Simulation summary

With PBE, we obtain for TaYTe4 (No. 187) (at 1.5 GPa) a volume per atom of 29.9 Å^3/atom.

With GFN1-xTB (tight binding), we obtain for HfSi3C4 (No. 156) (at 5 GPa) a volume per atom of 12.2 Å^3/atom.

In experiments on unstrained LiIO3 (P63), the volume is 13.44 Å³/atom (diffraction). With PBE, we obtain for lithium iodate (No. 173) (-1% biaxial strain in the (0001) plane) a volume per atom of 13.7 Å^3/atom.

In experiments on unstrained AgLi (Pm-3m), the volume is 15.90 Å³/atom (diffraction). Calculations on CsCl-type AgLi (No. 221) (-1% uniaxial strain along [110]) with vdW-DF-C09 yield a volume per atom of 15.0 Å^3/atom.

Calculations on PtRhW6 (No. 123) (-2% biaxial strain in the (001) plane) with r2SCAN yield a volume per atom of 15.4 Å^3/atom.

With r2SCAN, we obtain for BiTaAl2O8 (No. 3) a volume per atom of 10.4 Å^3/atom.

Measurements on TiO2 (P42/mnm) find a volume of 10.39 Å³/atom (diffraction). With PET-OMAD-S (machine-learned potential), we obtain for fluorite titanium dioxide (No. 225) a volume per atom of 9.1 Å^3/atom.

Calculations on SnC (Fm-3m) with PET-MAD-S 1.6 (machine-learned potential) yield a volume per atom of 13.4 Å^3/atom.